Task: estimate the r2SCAN-L result for an Au1 In1 Ni2 Sb1(11-20) slab (P3m1) (slab thickness = 8.5 Å).
Answer: electron work function 4.5 eV

Q: What does mBEEF give for the neutral Te vacancy (V_Te) (4-fold site) in Sc3 Te4 (Cmmm) (cell size N_atoms = 28)?
A: The mean density of states in a window of roughly ±0.4 eV centred on E_F is 0.533 states/eV per atom.

Task: estimate the DFT (r2SCAN) result for a La2 O3 Y1(11-20) slab (P-3m1) (slab thickness = 10.5 Å).
Answer: surface energy 1.3 J/m2

Task: estimate the r2SCAN+D3(BJ)-ATM result for a Ca-for-In substitution (Ca_In) in In1 S1 (Pnnm) (substituted fraction x = 1/16) (remark: doubtful: it relaxed to a cell whose proportions differ from the given one's by over 8%).
Answer: total magnetic moment per cell 1 μB and largest single-site spin moment (m_max) 0.170 μB

Q: What does DFT (r2SCAN) give for Cu1 Fe1 Ni2 Ru2 (C2) (remark: not the ground state; doubtful)?
A: The volume per atom is 12 Å3/atom.

Task: estimate the r2SCAN+rVV10 result for a Co-for-Ga substitution (Co_Ga) in Ga1 N1 Ti2 (P63/mmc) (substituted fraction x = 1/8).
Answer: substitution energy E_sub 1.7 eV

Q: What does hybrid DFT (HSE06) give for an Al1 Si1 Ta1(0001) slab (P3212) (slab thickness = 11.2 Å)?
A: The electron work function is 4.0 eV.

Task: estimate the DFT (r2SCAN) result for a neutral vanadium antisite on the Mo site (site 2 of 3) in Mo7 V1 (R-3m) (V-rich limit, 32-atom supercell).
Answer: formation energy -0.4 eV

Q: What does DFT (r2SCAN) give for Gd2S3-type Y2O3 (Pnma)?
A: The ΔE_f is -3.8 eV per atom.
Measurements on Y2O3 (cubic, Ia-3) find a formation enthalpy of -1905 kJ/mol (thermochemical tables).

Q: What does HSE12 give for the (10-10) surface of MgRuAs (P-62m) (11.6 Å film)?
A: The mean density of states in a window of roughly ±0.2 eV centred on E_F is 0.338 states/eV per atom.

Task: estimate the DFT (r2SCAN) result for the (100) surface of TaCoNi (I4mm) (7.8 Å film) (remark: doubtful).
Answer: electron work function 4.1 eV

Task: estimate the r2SCAN+D3(BJ) result for a sheet of alpha-SnO (P4/nmm) (1 layer).
Answer: ionisation energy 5.8 eV
Measurements on SnO (P4/nmm) find an ionisation energy of 4.65 eV (film, p-type, measured in air, photoelectron spectroscopy in air).

Task: estimate the hybrid DFT (HSE06) result for ordered Fe3Al1.5In0.5Si3 (P1).
Answer: mass per unit volume 5.966 g/cm^3, average distance from each atom to its closest neighbor 2.283 Å, a-axis length 4.546 Å, b-axis lattice constant 6.325 Å, length of lattice vector c 7.500 Å and Al–neighbour distance averaged over the 13 closest atoms 2.691 Å

Task: estimate the DFT (r2SCAN) result for a (101) film of V8Sn (about 12 Å thick ({310} on the underlying cubic axes), with Pb for the outermost Sn).
Answer: mean density of states in a window of roughly ±0.2 eV centred on E_F 1.042 states/eV per atom

Q: What does TASK give for O4 W1 Y1 (Cmmm)?
A: The calculated bandgap energy is 0.0 eV.

Q: What does DFT (r2SCAN) give for Ta9VMo6 (Cm) (far pair)?
A: The mean density of states in a window of roughly ±0.4 eV centred on E_F is 0.887 states/eV per atom and the pair association energy (negative favors association) is -0.084 eV.

Q: What does HSEsol give for an Ir2 Mg1 Nb2(100) slab (P4/mbm) (slab thickness = 15.3 Å)?
A: The calculated bandgap energy is 0.0 eV.

Q: What does HISS give for Hf2AgS4 (Fd-3m)?
A: The ν_VRH is 0.381.

Q: What does BEEF-vdW give for a neutral Zn vacancy in Ag9Zn2Ga (P4/mmm) (24-atom cell, from the pure elements) (remark: doubtful: it includes the strain energy of another functional's geometry)?
A: The formation energy is 0.5 eV.

Q: What does DFT (r2SCAN) give for Br3 Cu1 Fr4 (Cmmm)?
A: The calculated bandgap energy is 2.4 eV.

Q: What does DFT (r2SCAN) give for a Cu2 Fe1 In1 Se4(100) slab (I-42m) (slab thickness = 5.6 Å)?
A: The average distance from each atom to its closest neighbor is 2.351 Å, the extent of the slab's atomic coordinates along the surface normal is 5.288 Å and the minimum interatomic distance is 2.259 Å.

Task: estimate the DFT-PBEsol result for a Si-for-Sb substitution (Si_Sb) in Rb1 Sb1 Sr1 (P4/nmm) (substituted fraction x = 1/8).
Answer: total magnetic moment per cell 0.999 μB and largest single-site spin moment (m_max) 0.179 μB

Q: What does PET-OMAD-S (machine-learned potential) give for the neutral S vacancy (V_S) (site 1 of 3) in Cd1 S3 Se3 Zn5 (R3) (24-atom supercell, referenced to the pure elements)?
A: The formation energy is 3.6 eV.

Task: estimate the DFT-PBEsol result for the neutral Co vacancy (V_Co) in Co2 Cu1 Ru1 (P4/mmm) (32-atom supercell, referenced to the pure elements).
Answer: formation energy 1.5 eV

Q: What does SevenNet-0 (machine-learned potential) give for As1 C2 Ga1 Ti4 (P-6m2)?
A: The ΔE_f is -0.9 eV per atom.

Q: What does r2SCAN+rVV10 give for an ordered Ga0.6Al0.4P0.8Sb0.2(010) slab (Imm2) (slab thickness = 4.0 Å)?
A: The EA is 3.6 eV.

Q: What does optPBE-vdW give for an ordered InP0.2As0.8(001) slab (I4/mmm) (slab thickness = 14.0 Å)?
A: The electron work function is 4.7 eV.

Q: What does vdW-DF2 give for a Cl5 Ni1 Rb2(100) slab (I4mm) (slab thickness = 17.6 Å)?
A: The largest single-site spin moment (m_max) is 0.662 μB.

Task: estimate the DFT-PBEsol result for a neutral Rh antisite on the Ti site (Rh_Ti) (next to 4 Pd, 1 Rh and 9 Ti) in Pd1 Rh1 Ti4 (P4/mmm) (54-atom supercell, referenced to the pure elements).
Answer: formation energy 0.0 eV

Task: estimate the MACE-MPA-0 (machine-learned potential) result for a Ru-for-Co substitution (Ru_Co) in cubic Laves phase TaCo2 (substituted fraction x = 1/16).
Answer: substitution energy E_sub 0.1 eV

Q: What does DFT-PBEsol give for the neutral Ga vacancy (V_Ga) (site 3 of 5) in Ba2 Ga7 Sn1 (P-4m2) (30-atom supercell, referenced to the pure elements)?
A: The formation energy is 0.7 eV.

Q: What does DFT-PBEsol give for a Cs2 H6 Si1(11-20) slab (P-3m1) (slab thickness = 11.5 Å)?
A: The surface energy is 0.3 J/m2.